Computed values

| compound | symmetry | case | functional | result | experiment |
|---|---|---|---|---|---|
| tetragonal Ba2CuSi2O7 | P-42_1m | - | HSE06 | volume 15.3 Å³ per atom | volume 15.19 Å³/atom (diffraction) |
| tetragonal Ti4CuAl | P4/mmm | neutral Cu antisite on the Ti site (next to 4 Al and 8 Ti), 24-atom host supercell, chemical potentials taken from the elemental phases | MACE-MPA-0 (machine-learned potential) | formation energy 0.66 eV | - |
| CaIrIn4 | Pmma | (001) surface, 22.3 Å film | LDA | work function 3.21 eV | - |
| trigonal Ga4Al2P3Sb3 | P3m1 | neutral Ga vacancy (site 2 of 4), cell size N_atoms = 36 | AM05 | computed gap between filled and empty levels 0.000 eV | - |
| rhombohedral Rb5AgAs2 | R-3m | substitutional Sn impurity at the As site, 1/8 substitution | r²SCAN | substitution energy 1.47 eV | - |
| tetragonal ordered Hf0.8Zr0.2Co | P4/mmm | - | MACE-MPA-0 (machine-learned potential) | volume 15.7 Å³ per atom | - |
| Ca2AgIn | - | (100)-oriented slab, around 10 Å thick, {110} surface in the parent cubic setting, substitutional La on the outermost Ca sites | PBEsol | work function 2.98 eV | - |
| TaMn2B4 | Immm | - | r²SCAN | density of states within about 0.4 eV of the Fermi level 0.251 states/eV per atom; spin polarisation near the Fermi level -17.19 %; largest spin moment on one atom 2.443 μB | - |